formula; space group; system; method; remark; highest-frequency Γ mode without LO–TO splitting [1/cm]; measured
CuSiP2; I-42d; on the lattice of CuGeP2; GGA-PBEsol; without LO-TO splitting; 430; -
CaRu₂GeAs; I4mm; -; GGA-PBEsol; without LO-TO splitting; 287; -
InAl₂N₃; P3m1; -; r²SCAN; without LO-TO splitting; 804; -
CsAgTe; P-6m2; -; r²SCAN; without LO-TO splitting; 128; -
Cs2HfCl4Br2; C2/m; -; LDA; without LO-TO splitting; 320; -
SrPtO₃; Cmcm; -; GAM; without LO-TO splitting; 522; -
TiRu5Si4; P4/mmm; -; GGA-PBEsol; without LO-TO splitting; 464; -
Sr2AgO2I; R-3m; on the lattice of Sr2AgO2Br; GGA-PBEsol; without LO-TO splitting; 572; -
Zn₃Ga₂Se₆; R3; -; GGA-PBEsol; without LO-TO splitting; 249; -
YScB₄; P6/mmm; -; PET-OMat-S (machine-learned potential); without LO-TO splitting; 702; -
V₂Co₃; I4/mmm; at p = 16 GPa; GGA-PBEsol; without LO-TO splitting; 339; -
VWTaO₆; P4₂nm; -; PET-OMat-S (machine-learned potential); "not the ground state; without LO-TO splitting"; 955; -
Rb4Au4Se2TeS; Imm2; at 6 GPa; r²SCAN; without LO-TO splitting; 354; -
ordered In₀.₂₅Al₀.₇₅Sb₀.₂₅As₀.₇₅; P3m1; -; r²SCAN; without LO-TO splitting; 373; -
MgSO₄ (magnesium sulfate); I4₁/amd; -; r²SCAN; without LO-TO splitting; 1147; MgSO4 (Pnma): highest zone-centre phonon = 1256 cm⁻¹ (powder, Raman spectroscopy)
ordered In₀.₂₅Ga₀.₇₅P₀.₇₅Sb₀.₂₅; Pm; -; HSE06; without LO-TO splitting; 350; -
SrAg₂Se₂; I4/mmm; -; SevenNet-0 (machine-learned potential); without LO-TO splitting; 154; -
Sr₂AuSb; Amm2; -; GAM; "doubtful: it relaxed to a cell whose proportions differ from the given one's by over 8%; without LO-TO splitting"; 134; -
Ta₂WVP₄; P-6m2; -; SevenNet-l3i5 (machine-learned potential); without LO-TO splitting; 442; -
RbNaHgF6; P312; -; GGA-PBEsol; without LO-TO splitting; 444; -
Bi₂Pt; Fm-3m; -; GGA-PBEsol; without LO-TO splitting; 106; -
ordered In₀.₂₅Ga₀.₅Al₀.₂₅Sb; C2/m; -; GGA-PBEsol; without LO-TO splitting; 221; -
Cr4Ru; I4/m; -1% biaxial strain in the (001) plane; GGA-PBEsol; without LO-TO splitting; 320; -
CuPdAs; F-43m; -; PET-OMat-S (machine-learned potential); without LO-TO splitting; 193; -